Computed values

- trigonal Ga4In2As5Sb [No. 156], [11-20] axis strained uniaxially by +2%: r²SCAN cell length a 4.163 Å, lattice constant c 20.48 Å, density ρ 5.359 g/cc, avg. NN distance rNN 2.522 Å, shortest bond length from In to its first coordination sphere 2.600 Å, maximum first-shell In–neighbour separation r_max 2.726 Å
- orthorhombic Fe4RbBaAs4 [No. 65], ferromagnetic order: GGA-PBE cell length a 5.449 Å, lattice parameter b 13.56 Å, lattice constant c 5.450 Å, density ρ 6.153 g/cc, avg. NN distance rNN 2.547 Å
- tetragonal ZnPtO2 [No. 129], -1.5% equibiaxial strain in (001): rev-vdW-DF2 cell length a 3.941 Å, lattice constant c 6.261 Å, density ρ 9.987 g/cc, avg. NN distance rNN 2.039 Å, shortest bond length from O to its first coordination sphere 2.023 Å, maximum first-shell O–neighbour separation r_max 2.088 Å
- Re3B [Cmcm], -0.8% uniaxial strain along [100]: GGA-PBE cell length a 2.881 Å, lattice parameter b 9.421 Å, lattice constant c 7.367 Å, density ρ 18.92 g/cc, avg. NN distance rNN 2.232 Å, shortest bond length from Re to its first coordination sphere 2.219 Å; vs experiment: Re3B (Cmcm): a = 2.89, b = 9.313, c = 7.258 Å (diffraction, on the paper's own axes); unstrained Re3B (Cmcm): density = 19.66 g/cm³ (X-ray density)
- hexagonal TiSiC2 [No. 186]: GGA-PBE cell length a 3.237 Å, lattice constant c 10.41 Å, density ρ 3.515 g/cc, avg. NN distance rNN 1.925 Å, shortest bond length from C to its first coordination sphere 1.886 Å, maximum first-shell C–neighbour separation r_max 2.122 Å
- NaYSi2O6 [P4/mmm], at 4 GPa: GGA-PBEsol cell length a 3.529 Å, lattice constant c 7.141 Å, density ρ 4.929 g/cc, avg. NN distance rNN 1.900 Å
- trigonal Zn5CdS6 [No. 156], -1.5% equibiaxial strain in (0001): GGA-PBEsol cell length a 3.770 Å, lattice constant c 19.17 Å, density ρ 4.447 g/cc, avg. NN distance rNN 2.325 Å, shortest bond length from Zn to its first coordination sphere 2.304 Å, maximum first-shell Zn–neighbour separation r_max 2.318 Å
- rhombohedral Ti3NiCu2S8 [No. 166], -0.8% equibiaxial strain in (0001): GGA-PBE cell length a 6.936 Å, lattice constant c 17.62 Å, density ρ 3.976 g/cc, avg. NN distance rNN 2.303 Å, shortest bond length from Ti to its first coordination sphere 2.432 Å, maximum first-shell Ti–neighbour separation r_max 2.442 Å
- violarite (Ni2FeS4) [No. 227]: GGA-PBEsol cell length a 9.244 Å, density ρ 5.070 g/cc, avg. NN distance rNN 2.135 Å, shortest bond length from S to its first coordination sphere 2.084 Å, maximum first-shell S–neighbour separation r_max 2.265 Å; vs experiment: a = 9.465 Å (powder, X-ray diffractometer), density = 4.725 g/cm³ (violarite, spinel type, 298 K, X-ray diffraction)
- monoclinic W3NbS7Se [No. 6]: PBE+D3(BJ) cell length a 5.556 Å, lattice parameter b 3.208 Å, lattice constant c 12.05 Å, density ρ 7.327 g/cc, avg. NN distance rNN 2.422 Å, conventional unit cell angle β 90.05 deg
- trigonal Mo3W2NbC6 [No. 156], [11-20] axis strained uniaxially by +3%: r²SCAN cell length a 2.933 Å, lattice constant c 16.98 Å, density ρ 10.56 g/cc, avg. NN distance rNN 2.189 Å, shortest bond length from Mo to its first coordination sphere 2.161 Å, maximum first-shell Mo–neighbour separation r_max 2.240 Å
- Ni3Al4 [C2/m], +1% uniaxial strain along [001]: GGA-PBE cell length a 11.30 Å, lattice parameter b 3.877 Å, lattice constant c 4.848 Å, density ρ 4.660 g/cc, avg. NN distance rNN 2.418 Å, shortest bond length from Ni to its first coordination sphere 2.397 Å